Computed values

Measurements on unstrained Si3N4 (P63/m) find a volume of 10.42 Å³/atom (diffraction).
Task: estimate the GFN1-xTB (tight binding) result for beta-silicon nitride in P6₃/m (under biaxial strain of +0.5% in the (0001) plane).
Answer: volume per atom 11.4 A^3/atom